DFT results

Within RPBE, Sb on the Sn site (Sb_Sn) in SiSn [Pmma] (sublattice concentration 1/16) (remark: doubtful: it includes the strain energy of another functional's geometry) is found to have a substitution energy of 0.38 eV. Within LDA, a neutral Ge-on-Si antisite (site 2 of 5) in Si5GeN8 [Pm] (42-atom cell, from the pure elements) (remark: doubtful: it includes the strain energy of another functional's geometry) is found to have a formation energy of 2.27 eV. Within PBEsol, a (11-20) slab of ScInN2 (scandium indium nitride) [P3m1] (5.3 Å slab) is found to have an ionization energy of 4.48 eV. A neutral Zr vacancy in Zr2TiN3 [P-3m1] (24-atom cell, from the pure elements) was studied in BLYP (remark: doubtful: it includes the strain energy of another functional's geometry), where its formation energy equals 1.72 eV. A (11-20) slab of wurtzite HgS (10.4 Å slab) was studied in PBE (remark: doubtful: the cells may differ in a second way, such as a distortion that only some of them made, so their differences needn't come from the stated change), where its electron affinity equals 4.19 eV. The (100) surface of In2AlP2As [Imm2] (4.2 Å film) was studied in PBE, where its surface energy equals 0.49 J/m2. Ti2Cl3I3 [Pm] was studied in r2SCAN, where its net magnetic moment equals 0.00 μB/atom. AuCuSn2 intermetallic [Pnnm] was studied in PBE, where its lowest optical phonon at the zone centre (negative if imaginary) equals 27.54 cm⁻¹. Within PBEsol, Cd substituting for Ga in GaAl3P3As [Pmm2] (1 in 4) (remark: doubtful: it includes the strain energy of another functional's geometry) is found to have a substitution energy of 1.52 eV. A (111) slab of Rh [Fm-3m] (10.9 Å slab) was studied in SevenNet-l3i5 (machine-learned potential), where its surface energy equals 1.58 J/m2. Within PBEsol, Ga2AlAsSb2 [P2_1] is found to have a lattice constant a of 4.218 Å, a lattice constant b of 6.953 Å and a lattice constant c of 11.16 Å. Within r2SCAN, the (11-20) surface of TiTaC [P3m1] (10.7 Å film) is found to have a surface energy of 3.18 J/m2. Ti substituting for Nb (site 1 of 2) in LaYNb2O8 [C2] (1 in 4) was studied in PBEsol, where its net spin moment of the cell equals 0.926 μB and its largest spin moment on one atom equals 0.119 μB. Li on the Cu site (Li_Cu) in CaCu2O3 (calcium copper oxide) [Pmmn] (sublattice concentration 1/8) was studied in PBE+D3(BJ), where its density of states within about 0.4 eV of the Fermi level equals 0.264 states/eV per atom. Within r2SCAN, InGa3Sb4 (indium gallium antimonide) [P-43m] (remark: doubtful: the gap is so narrow that the bands may be crossed or inverted) is found to have a computed band gap of 0.10 eV. When Ga0.75In0.25Sb (alloy, F-43m) is measured, the band gap is 0.5 eV (polycrystal, 300 K, electrical and optical). A (10-10) slab of Re3Co intermetallic [P6_3/mmc] (9.2 Å slab) was studied in PBEsol (remark: doubtful: it includes the strain energy of another functional's geometry), where its surface energy equals 3.82 J/m2. Within PBEsol, CoFe intermetallic [R-3m] is found to have a lattice constant a of 2.479 Å, a lattice constant c of 12.10 Å, a density of 8.885 g/cm³, a mean distance to the nearest neighbour of 2.472 Å and a shortest distance between two atoms of 2.472 Å. In experiments on CoFe (phase not stated), the density is 8.031 g/cm³. Within rev-vdW-DF2, TiMoTe4 (titanium molybdenum telluride) [C2/m] is found to have a mean spacing of the layers of 6.842 Å. Within PBE, a (001) slab of theta-CuGa2 (17.3 Å slab) (remark: doubtful: it includes the strain energy of another functional's geometry) is found to have a surface energy of 0.81 J/m2. Within HSE06@PBE, a (100) slab of GaAlS3 (gallium aluminum sulfide) [C2/m] (7.6 Å slab) is found to have a computed band gap of 1.80 eV. Within LAK, dyscrasite (Ag3Sb) [Pmm2] (ε_biaxial = -0.5%, strain plane (001)) is found to have a density of states within about 0.4 eV of the Fermi level of 0.269 states/eV per atom. marcasite-type OsSb2 was studied in PBEsol, where its formation energy equals -0.04 eV/atom. Experimentally, it has a formation enthalpy of -22.2 kJ/mol (powder, high-temperature direct synthesis calorimetry). Within LDA, a (100) slab of In2GaAl2Sb5 (indium gallium aluminum antimonide) [Imm2] (6.8 Å slab) is found to have an ionization energy of 4.96 eV. Within r²SCAN+D3(BJ), a (001) slab of B1 KH (5.6 Å slab) (remark: doubtful: the cell, or its vacuum, may be too small for this result) is found to have a computed smallest direct gap of 4.235 eV. The neutral C self-interstitial (C_i) in Ga4C3 (gallium carbide) [R-3m] (28-atom cell, Ga-rich growth conditions) was studied in PBE+D3 (remark: doubtful: it includes the strain energy of another functional's geometry), where its formation energy equals 2.83 eV. A neutral vacant Ti site (Va_Ti) in TiSiO4 [F-43m] (cell size N_atoms = 24) was studied in PBEsol, where its net spin moment of the cell equals 4 μB and its largest spin moment on one atom equals 0.617 μB. S on the Br site (S_Br) in antifluorite K2OsBr6 (sublattice concentration 1/24) was studied in PBEsol, where its mean distance from the doped site to its nearest neighbour equals 2.114 Å and its change in volume per atom equals -1.463 %. Within revTPSS, MnCoP [P-62m] is found to have a net magnetic moment of 1.03 μB/atom. In experiments on MnCoP (Pnma), the saturation moment per atom is 1 μB (approximate). Within PBE+D3(BJ), the (11-20) surface of Sn2CGe [R3m] (3.9 Å film) (remark: doubtful: it includes the strain energy of another functional's geometry) is found to have a surface energy of 0.67 J/m2. A two-dimensional crystal of ScBiSb2Se2Te4 was studied in PBE, where its energy of mixing from BiSbSeTe2 and ScSbSeTe2 as such sheets equals 12.01 meV/atom. A slab model of the (010) surface of CoNiSi2 (cobalt nickel silicide) (slab thickness of about 12 Å, surface indexed in the ordered cell) was studied in PBEsol, where its work function equals 4.27 eV. Within PBEsol, TiNbAlC [P-3m1] is found to have a density of states within about 0.4 eV of the Fermi level of 0.339 states/eV per atom.